DFT results

According to PET-OMat-S+D3(BJ) (machine-learned potential), A-La<sub>2</sub>O<sub>3</sub> (remark: without LO-TO splitting) has a top zone-centre optical mode of 438 cm⁻¹. When it is measured, the highest zone-centre phonon is 408 cm⁻¹ (single crystal, Raman spectroscopy).

At the GGA-PBEsol level, the potassium silver sulfide K<sub>5</sub>AgS<sub>3</sub> (space group No. 189) (remark: without LO-TO splitting) shows a top zone-centre optical mode of 259 cm⁻¹.

At the MACE-MPA-0 (machine-learned potential) level, the strontium scandium hafnium oxide SrSc<sub>2</sub>HfO<sub>6</sub> (space group No. 155) (remark: without LO-TO splitting) shows a top zone-centre optical mode of 711 cm⁻¹.

According to PET-MAD-S 1.6 (machine-learned potential), CdZn2Te3 (space group I-4m2) (remark: without LO-TO splitting) has a top zone-centre optical mode of 184 cm⁻¹.

At the MACE-MPA-0 (machine-learned potential) level, BaSrSnTiO6 (space group Pmmm) (remark: without LO-TO splitting) shows a top zone-centre optical mode of 705 cm⁻¹.

At the rVV10 level, the zirconium sulfide ZrS<sub>3</sub> (space group No. 11) (+2% biaxial strain parallel to (001), zero out-of-plane strain) (remark: without LO-TO splitting) shows a top zone-centre optical mode of 501 cm⁻¹. Measurements on unstrained ZrS3 (P21/m) find a highest zone-centre phonon of 530 cm⁻¹ (298 K, Ag mode, Raman).

At the GGA-PBE level, the zirconium niobium oxide ZrNb<sub>3</sub>O<sub>8</sub> (space group No. 65) (remark: without LO-TO splitting) shows a top zone-centre optical mode of 589 cm⁻¹.

According to SevenNet-l3i5 (machine-learned potential), the gold selenide Au<sub>2</sub>Se<sub>3</sub> (space group No. 43) (remark: without LO-TO splitting) has a top zone-centre optical mode of 206 cm⁻¹.

At the PET-OMat-S (machine-learned potential) level, ordered Nb<sub>0.5</sub>Ta<sub>0.5</sub>Si (space group No. 123) (remark: without LO-TO splitting) shows a top zone-centre optical mode of 359 cm⁻¹.

At the GGA-PBE level, orthorhombic perovskite ScAlO<sub>3</sub> ((001) in-plane biaxial strain of -2.4%) (remark: without LO-TO splitting) shows a top zone-centre optical mode of 730 cm⁻¹.

According to PET-MAD-S 1.6+D3(BJ) (machine-learned potential), MoSTe (space group No. 160) ((0001) in-plane biaxial strain of -0.8%) (remark: without LO-TO splitting) has a top zone-centre optical mode of 392 cm⁻¹.

According to CHGNet 0.3.0 (machine-learned potential), the sodium chloride NaCl (remark: without LO-TO splitting) has a top zone-centre optical mode of 108 cm⁻¹. As measured, NaCl (Fm-3m) has a highest zone-centre phonon of 164 cm⁻¹ (film, far-infrared transmission).